Computed values

rev-vdW-DF2 run on CuCoPtNi (Pmmm) finished: density of states within about 0.2 eV of the Fermi level = 1.385 states/eV per atom, spin polarisation near the Fermi level = -64.24 %, largest spin moment on one atom = 1.735 μB
SevenNet-0 (machine-learned potential) run on SnO (Fm-3m, cubic) finished: highest zone-centre vibration of the computed cell = 274.4 cm⁻¹
PBEsol run on WSeS, sheet (remark: doubtful) finished: ionization potential = 5.3 eV
MS2 run on TaSiC2 (P3m1, trigonal) finished: density of states within about 0.4 eV of the Fermi level = 0.347 states/eV per atom
SevenNet-l3i5 (machine-learned potential) run on VNbTiN3 (Imm2, orthorhombic) finished: bulk modulus = 319 GPa
LAK run on VN (Fm-3m) finished: volume = 9 Å³ per atom [experiment: volume = 8.82 Å³/atom (293 K, diffraction)]
LDA run on BiSbSTe2 (R3m, rhombohedral) finished: calculated smallest direct gap = 0.533 eV
r2SCAN run on WTiSi4 (Amm2, orthorhombic) finished: density of states within about 0.2 eV of the Fermi level = 0.514 states/eV per atom
r2SCAN run on MnCs3F7 (P4/mbm, tetragonal) finished: net moment = 0.3 μB per atom
PBEsol run on NiFe (R-3m) finished: mean Fermi velocity = 2.933 10⁵ m/s, spin polarisation near the Fermi level = -40.13 %, largest spin moment on one atom = 2.429 μB [experiment: Fe0.5Ni0.5 (alloy, Fm-3m): ordered moment = 2.54 μB (single crystal, for Fe, 300 K, disordered, neutron scattering)]
PBEsol run on GaAlO3 (R3m), -1.6% biaxial strain in the (11-20) plane finished: hole mass (harmonic mean over directions) = 0.822 m_e, energy relative to the unstrained cell = 5.473 meV/atom, mean in-plane stress, positive in tension = -5.458 GPa
GFN1-xTB (tight binding) run on 2H-InAs (remark: without LO-TO splitting) finished: top optical phonon = 232 cm⁻¹ [experiment: InAs (P63mc): highest zone-centre phonon = 217.2 cm⁻¹ (nanostructure, 78 K, Raman scattering)]
MACE-MPA-0 (machine-learned potential) run on antiperovskite InLa3N, (001) biaxial strain, ε = -2% finished: energy relative to the unstrained cell = 8.098 meV/atom, mean in-plane stress, positive in tension = -2.510 GPa
PBEsol run on Ru finished: elastic Debye temperature = 582.8 K [experiment: Debye temperature = 600 K (0 K)]
PET-OMAD-S (machine-learned potential) run on NbHfSr2O6 (P4/mmm, tetragonal), uniaxial strain ∥ [110]: +2.25% finished: energy relative to the unstrained cell = 6.190 meV/atom, uniaxial stress, positive in tension = 6.403 GPa
r2SCAN run on NiCuAgPt (Pmmm, orthorhombic), fixed PtAgCuAl cell finished: net moment = 0.2 μB per atom
PET-OMat-S (machine-learned potential) run on ordered CoNiSi0.5Ge0.5 (Pm, monoclinic) finished: energy of formation = -0.4 eV per atom
PBEsol run on ScInO3 (P3m1, trigonal), (11-20) biaxial strain, ε = -2.4% (remark: doubtful) finished: hole mass (harmonic mean over directions) = 1.224 m_e
MACE-MPA-0 (machine-learned potential) run on Ni8CoFe3 (P2/m, monoclinic), uniaxial strain ∥ [001]: +0.75% finished: volume = 11 Å³ per atom
optB88-vdW run on In2Sc2YN5 (Imm2, orthorhombic) (remark: doubtful) finished: hole mass (harmonic mean over directions) = 0.399 m_e
MACE-MPA-0+D3(BJ) (machine-learned potential) run on ordered CuIn0.5Ga0.5O2 (P-3m1, trigonal) finished: elastic constant C44 = 24.26 GPa, Poisson's ratio (Hill average) = 0.355, longitudinal speed of sound in a polycrystal = 5.535 km/s, transverse speed of sound in a polycrystal = 2.623 km/s, elastic Debye temperature = 377.2 K
HSE06 run on TaTiAlO6 (P42nm, tetragonal) finished: calculated band gap = 3.5 eV
LAK run on SnIn2Te4 (I-4m2) finished: density of states within about 0.2 eV of the Fermi level = 0.340 states/eV per atom
GLLB-SC run on GaS (P-6m2, hexagonal), fixed GaSe cell finished: calculated band gap = 1.8 eV [experiment: unstrained GaS (beta polytype, hexagonal, P63/mmc): band gap = 2.59 eV (77 K)]
PBEsol run on WMoSiN (R3m), at 1.5 GPa finished: lattice constant a = 2.815 Å, lattice constant c = 21.13 Å, density = 11.05 g/cm³, mean distance to the nearest neighbour = 2.271 Å, mean distance from the W site to its 3 nearest neighbours = 2.136 Å
PBE+D3(BJ) run on ordered MoS1.5Se0.5 (P3m1, trigonal), uniaxial strain ∥ [1-100]: +1.5% finished: volume = 18 Å³ per atom
PBEsol run on ordered Hf0.5Zr0.5Se2 (I-4m2, tetragonal) finished: volume = 25 Å³ per atom
HSE03 run on GaSbP2 (P-4m2, tetragonal), fixed GaAlP2 cell finished: calculated band gap = 0.0 eV
LDA run on MoSe2, sheet, on the lattice of MoS2 finished: mean distance to the nearest neighbour = 2.485 Å, height between the outermost atoms = 3.420 Å, mean distance from the Se site to its 3 nearest neighbours = 2.485 Å
HSE06@PBE run on high quartz (SiO2), (10-10) biaxial strain, ε = +1.5% finished: calculated band gap = 7.3 eV [experiment: unstrained SiO2 (phase not stated): band gap = 9.1 eV (298 K)]
PBE+D3(BJ) run on Nb2WMoSe8 (Imm2), -1.5% biaxial strain in the (010) plane finished: density of states within about 0.4 eV of the Fermi level = 0.409 states/eV per atom, energy relative to the unstrained cell = 6.400 meV/atom, mean in-plane stress, positive in tension = -3.275 GPa
MACE-MPA-0 (machine-learned potential) run on HgSO4 (Pmn21) finished: shear modulus (Hill average) = 17.69 GPa, Young's modulus (Hill average) = 47.31 GPa